Compound, Space group, System, Method, Remark, Result, expt.
InAl₅N₆, P31m, -, HSE06, -, calculated smallest direct gap 4.399 eV, -
Mg₃CdTeS₃, R3m, uniaxial strain ∥ [112̄0]: +0.5%, HSE06, -, calculated smallest direct gap 2.557 eV, -
Na₂Li₂CaP₂, R3̄m, uniaxial strain ∥ [11̄00]: -0.8%, HSE06, -, calculated smallest direct gap 2.036 eV, -
MgLi2SnTe4, I-4, at 1 GPa, HSE06, -, calculated smallest direct gap 2.240 eV, -
Be₂SnSiAs₄, I4̄, -1.6% equibiaxial strain in (110), evGW0@r2SCAN, -, calculated smallest direct gap 1.417 eV, -
zinc-blende GaAs, F4̄3m, -1% equibiaxial strain in (110), LDA, -, calculated smallest direct gap 0.370 eV, unstrained GaAs (F-43m): band gap = 1.43 eV (bulk)
InGaAlAs3, P63mc, -, PBEsol, doubtful: the gap is so narrow that the bands may be crossed or inverted, calculated smallest direct gap 0.116 eV, -
KRbCdSnCl₆, R3, -, DD-r2SCANH, -, calculated smallest direct gap 4.896 eV, -
MgSiAs₂, Pna2₁, -, r2SCAN-L, -, calculated smallest direct gap 1.849 eV, MgSiAs2 (I-42d): band gap = 1.83 eV
LiAgCl₂, I4̄2d, -, PBE0, -, calculated smallest direct gap 4.838 eV, -
MgHg₃ZnS₅, R3m, -, HSE12s+SOC, -, calculated smallest direct gap 1.157 eV; hole conductivity effective mass (directional harmonic mean) 0.338 mₑ, -
half-Heusler TiCoSb, -, uniaxial strain ∥ [110]: -1%, sX-LDA, -, calculated smallest direct gap 1.853 eV, -
Ag2O3, Fdd2, -, HSE06, -, calculated smallest direct gap 1.909 eV, -
InGaSeTe, P3m1, -1.5% equibiaxial strain in (0001), HSE06+D3, -, calculated smallest direct gap 1.040 eV; strain energy Es 3.902 meV atom⁻¹; mean in-plane normal stress in the tension-positive convention -1.397 GPa, -
In₃GaAsPSb₂, Cm, -1% equibiaxial strain in (001), HISS, -, calculated smallest direct gap 0.522 eV; strain energy Es 1.906 meV atom⁻¹; mean in-plane normal stress in the tension-positive convention -1.091 GPa, -
Hf₃Si₅C₈, P3m1, -, AK13, -, calculated smallest direct gap 1.140 eV, -
NaRbTe, P6̄2m, -, DD-RSH-CAM, -, calculated smallest direct gap 2.163 eV, -
GaAl₂P₂Sb, Imm2, -, r²SCAN, -, calculated smallest direct gap 1.075 eV, -
YCuSTe, R-3m, -, r²SCAN, -, calculated smallest direct gap 1.556 eV, -
Ge₃S₅Se, Cm, +2% equibiaxial strain in (001), HSE06, -, calculated smallest direct gap 1.011 eV, -
SiSn, Pmma, +3.6% equibiaxial strain in (001), SCAN0, -, calculated smallest direct gap 0.823 eV, -
rutile-type ZrO₂, -, -, HSE12s, -, calculated smallest direct gap 5.517 eV, "ZrO2 (monoclinic, P21/c): smallest direct gap = 5.3 eV (electron energy loss spectroscopy)"
AgSbS, Pnma, -, r2SCANh, -, calculated smallest direct gap 0.845 eV, -
Te₂Se, R3m, -, HSE06+D3(BJ), -, calculated smallest direct gap 0.927 eV, -